MgSiAs2O8 in Amm2, orthorhombic, cell parameters taken from MgSiP2O8
functional: TPSS
theoretical band gap: 2.8 eV

Hf3ZrO8 in Amm2, orthorhombic, under biaxial strain of +0.8% in the (100) plane
functional: PBE0@PBE
theoretical band gap: 7.1 eV

sphalerite-type CdSe
functional: GW (G0W0 from PBE)
theoretical band gap: 1.3 eV
observed: band gap = 1.71 eV (zinc blende)

Ge3N4 in P31c, trigonal
functional: HSE06@PBE
theoretical band gap: 3.7 eV

Ge4S2SeTe in Pm
functional: LDA
theoretical band gap: 0.4 eV

InP
functional: GW (G0W0 from PBEsol)
theoretical band gap: 1.2 eV
observed: band gap = 1.35 eV (cubic (-43m))

GeSiO4 in P21/c, monoclinic, [001] axis strained uniaxially by +2.25%
functional: PBE+D3
theoretical band gap: 2.9 eV

GeS2, sheet, +1.6% biaxial strain in its plane
functional: HSE06
theoretical band gap: 2.4 eV

Fe4Pd2PtNi in C2/m, monoclinic
functional: PBEsol
theoretical band gap: 0.0 eV

2H-SiGe
functional: PBE
theoretical band gap: 0.4 eV
observed: Si0.5Ge0.5 (alloy, amorphous): optical gap = 1.45 eV (film, hydrogenated a-Si,Ge:H, about 50 at.% Ge, glow discharge, Tauc plot)

ZrTi3NbN5 in I4mm, +3% biaxial strain in the (001) plane
functional: LDA
theoretical band gap: 0.0 eV

FePt3Si4 in R3, rhombohedral, cell parameters taken from FeCo3Si4
functional: PBE
theoretical band gap: 0.0 eV

In2Bi in P6/mmm
functional: RPBE+SOC
theoretical band gap: 0.0 eV

HfZrO4 in C2/m
functional: PBEsol
theoretical band gap: 4.1 eV

LuBiAl2O6 in R3, rhombohedral, under biaxial strain of +2.4% in the (0001) plane
functional: HSE06@PBE
theoretical band gap: 4.0 eV

CuZnO2 in P-6m2, hexagonal
functional: HSE03
theoretical band gap: 0.0 eV

rock-salt NaF in Fm-3m, cubic
functional: optB88-vdW
theoretical band gap: 6.4 eV
observed: band gap = 11.5 eV (approximate value)

B1 RbBr, uniaxial strain ∥ [001]: -3%, transverse dimensions constant
functional: GW (G0W0 from PBE)
theoretical band gap: 6.8 eV
observed: unstrained RbBr (Fm-3m): band gap = 7.7 eV (single crystal)

BaCaF4 in R-3m
functional: r2SCAN0
theoretical band gap: 9.7 eV

MoPt2Si3 in Pmc21, orthorhombic, (001) biaxial strain, ε∥ = +2%, ε⊥ = 0
functional: PBEsol
theoretical band gap: 0.0 eV

WMoS4 in P-6m2, hexagonal
functional: LDA (VWN)
theoretical band gap: 0.8 eV
observed: WMoS4 (alloy, P63/mmc): band gap = 1.4 eV (photoluminescence at ambient conditions)

PbSnSSe in Pmm2, orthorhombic
functional: LDA
theoretical band gap: 0.0 eV

LaSbIn2O6 in P-3m1, trigonal, P = 1.5 GPa
functional: HSE06@PBE
theoretical band gap: 1.7 eV

In3GaTe4 in I422
functional: r2SCAN
theoretical band gap: 0.3 eV